Calculated properties

- TlO₄Cl (space group F4̄3m, No. 216), +2.25% isotropic strain within the (110) plane: revPBE (remark: doubtful) directionally averaged hole effective mass (harmonic mean) 3.478 m0
- InAl2N3 (space group Cmc21): DFT (PBE) softest optical mode frequency at q = 0 (negative if unstable) 125.9 cm⁻¹, direction-averaged optical dielectric constant 5.542, zero-frequency electronic refractive index (directional average) 2.354
- Li₂ScYS₄ (space group C2/m, No. 12), cell parameters taken from Li₂ScBiS₄: DFT (PBEsol) directionally averaged hole effective mass (harmonic mean) 0.923 m0
- Ga₃As₂Sb (space group P3m1, No. 156), applied [112̄0]–[11̄00] shear of +6.75%: DFT (PBE) strain energy 12.80 meV per atom, stress in shear 2.319 GPa
- h-BN (space group P63/mmc), +1.6% uniaxial strain along [1-100], other dimensions held: rev-vdW-DF2 mean nearest-neighbour distance 1.457 angstrom, shortest B–neighbor distance in the first coordination shell 1.457 angstrom, d_max from B to its first coordination shell 1.468 angstrom
- MgCr₂Si₂O₈ (space group P3̄c1, No. 165): DFT (r2SCAN) highest spin moment of any atom 2.810 μ_B
- ZrTiO4 (space group R-3m): DFT (PBEsol) (remark: without LO-TO splitting) highest phonon wavenumber at q = 0 (without LO–TO splitting) 596 cm⁻¹; vs experiment: ZrTiO4 (alloy, Pbcn): highest zone-centre phonon 799 cm⁻¹ (Raman spectroscopy)
- NbMoN₂ (space group P3̄m1, No. 164), P = 10 GPa: SCAN DOS within ~0.2 eV of EF 0.378 states/eV per atom, average electron speed at the Fermi level 6.347 10⁵ m/s
- Mn₂Tl₅Ge₅ (space group Cmcm, No. 63): DFT (PBE) unit-cell parameter a 5.414 angstrom, cell length b 17.60 angstrom, unit-cell edge length c 12.43 angstrom
- AlB2-type ScB₂: DFT (LDA) mean atomic volume 9.6 Å3/atom; vs experiment: volume 10.08 Å³/atom (diffraction)
- In₃GaAl₂Sb₆ (space group P3m1, No. 156): PET-OMat-S (machine-learned potential) K0 41 GPa
- KGeAsCl₂ (space group P6̄m2, No. 187): LAK calculated energy band gap 0.00 eV
- Ba₂ZrPbO₆ (space group P4/mmm, No. 123): HSEsol calculated energy band gap 1.47 eV
- TaRu₂Ag (space group Fm3̄m, No. 225): PET-OMat-S (machine-learned potential) enthalpy of formation 0.13 eV/atom
- MgGeO₂ (space group P4/nmm, No. 129): DFT (PBE) me* 0.45 m0
- Zr₃C₂ (space group P6₃/mmc, No. 194): DFT (r2SCAN) D_calc 6.222 g/cm³, mean nearest-neighbour distance 2.275 angstrom, unit-cell parameter a 3.326 angstrom, unit-cell edge length c 16.59 angstrom, average distance from the Zr site to the atoms in its nearest-neighbour shell 2.317 angstrom
- In₄Ga₂P₃Sb₃ (space group P3m1, No. 156): DFT (LDA) (remark: doubtful: it includes the strain energy of another functional's geometry) enthalpy of formation -0.13 eV/atom
- Sr3Mg2Eu2P6 (space group Pbam): PBE+U highest spin moment of any atom 6.620 μ_B
- ordered InP₀.₂As₀.₈ (space group I4̄m2, No. 119): PET-OMat-S (machine-learned potential) mean atomic volume 29.0 Å3/atom
- Li₁₆Nb₂N₈O (space group R3̄, No. 148), +1.6% isotropic strain within the (0001) plane: DFT (PBE) unit-cell parameter a 6.070 angstrom, unit-cell edge length c 25.13 angstrom, D_calc 2.640 g/cm³, mean nearest-neighbour distance 2.024 angstrom, shortest O–neighbor distance in the first coordination shell 1.934 angstrom, d_max from O to its first coordination shell 2.069 angstrom; vs experiment: unstrained Li16Nb2N8O (R-3): a = 5.984 Å (single crystal, single-crystal diffraction)
- TaS₂, freestanding sheet, isotropic in-plane strain of +0.75%: MS2 DOS within ~0.2 eV of EF 0.758 states/eV per atom, strain energy 1.786 meV per atom, average in-plane stress (tensile positive) 1.219 N/m
- wurtz-stannite Li₂CdSnS₄: DFT (r2SCAN) static relative permittivity 7.5
- ordered InGa₀.₅Al₀.₅O₃ (space group R3, No. 146): DFT (PBEsol) mean atomic volume 10.6 Å3/atom
- C16 Zr₂Fe: DFT (LDA) DOS within ~0.2 eV of EF 1.008 states/eV per atom
- Sb2MnFeO6 (space group R3): DFT (PBE) (remark: not the ground state) enthalpy of formation -1.30 eV/atom
- ordered NbAs₀.₅P₀.₅ (space group Imm2, No. 44), -1.5% isotropic strain within the (001) plane: DFT (PBEsol) mean atomic volume 16.4 Å3/atom
- ordered Ga₀.₅Al₀.₅As (space group Ima2, No. 46): DFT (PBEsol) mean atomic volume 23.0 Å3/atom
- LiPd₄Au₂Cd (space group Pmmm, No. 47): rSCAN (remark: doubtful: it includes the strain energy of another functional's geometry) enthalpy of formation -0.24 eV/atom
- B1 YBi: r²SCAN+rVV10 DOS within ~0.2 eV of EF 0.116 states/eV per atom, polycrystalline shear modulus in the Voigt-Reuss-Hill approximation 37.20 GPa, E_Hill 92.62 GPa, second-order elastic constant C11 146.0 GPa, second-order elastic constant C12 17.82 GPa, second-order elastic constant C44 25.42 GPa
- MgZnO2 (space group Pmn21), +0.8% biaxial strain in the (001) plane: DFT (PBE) static relative permittivity 7.9
- GaS, freestanding sheet, cell parameters taken from GaSe: rSCAN EA 4.46 eV
- Ge₂PbSiN₄ (space group I4̄, No. 82): DFT (r2SCAN) (remark: doubtful) enthalpy of formation 0.04 eV/atom